DFT results

Compound & Space group & System & measured & Method & Bulk modulus B [GPa] \\
\hline
SrRhAl4Si2 & P4/mmm, no. 123 & no spin & - & r2SCAN & 95 \\
NiO & Fm-3m & - & bulk modulus 196 GPa (NaCl type, mean cation polyhedral modulus, equals crystal's by symmetry) & r2SCAN & 218 \\
YPtIn & Pnma, no. 62 & no spin & - & r2SCAN & 109 \\
Cr3Ir4O14 & P42/mnm, no. 136 & - & - & r2SCAN+U & 256 \\
La2TmMg & P4/mmm, no. 123 & - & - & PBE & 34 \\
Cr3Si-type Ta3Pt & - & - & - & PBE & 225 \\
rubidium calcium trifluoride & Pm-3m, no. 221 & - & bulk modulus 50.33 GPa (perovskite, 298 K, adiabatic, ultrasonic pulse) & PBE & 47 \\
Sr2PtSe & Fm-3m & - & - & r2SCAN+rVV10 & 56 \\
MoBe & Cmcm, no. 63 & - & - & r2SCAN & 223 \\
GdPd6Bi & P4/mmm, no. 123 & - & - & r2SCAN & 139 \\
VNiB2 & Pmma, no. 51 & - & - & PBE & 253 \\
zirconium digermanide & Cmcm, no. 63 & - & - & PBE & 109 \\
lead metagermanate & R-3, no. 148 & - & PbGeO3 (Pm-3m): bulk modulus 196 GPa (powder, Birch-Murnaghan fit to diamond-anvil-cell P-V data) & r2SCAN+rVV10 & 47 \\
NaYCu2O4 & P4/mmm, no. 123 & - & - & r2SCAN+rVV10 & 118 \\
K2Al2Sb2O7 & P-3m1, no. 164 & - & - & r2SCAN+rVV10 & 54 \\
ErFe2Si2 & I4/mmm & - & - & PBE & 148 \\
Mn2Be3Ga & R-3m, no. 166 & - & - & r2SCAN & 104 \\
Y2PtAu4In & R3m, no. 160 & - & - & r2SCAN & 99 \\
ScIn2Sn & I4/mmm & no spin & - & r2SCAN & 67 \\
ZrFeSi & Pnma & - & - & r2SCAN & 152 \\
NaIn(TeO3)2 & Pbca & - & - & r2SCAN+rVV10 & 58 \\
Li2MoReAl2 & P4/nmm & - & - & r2SCAN & 54 \\
LuMo3B8 & P6/mmm, no. 191 & - & - & r2SCAN & 276 \\
V3Cr2C4 & Cmcm, no. 63 & - & - & PBE & 283 \\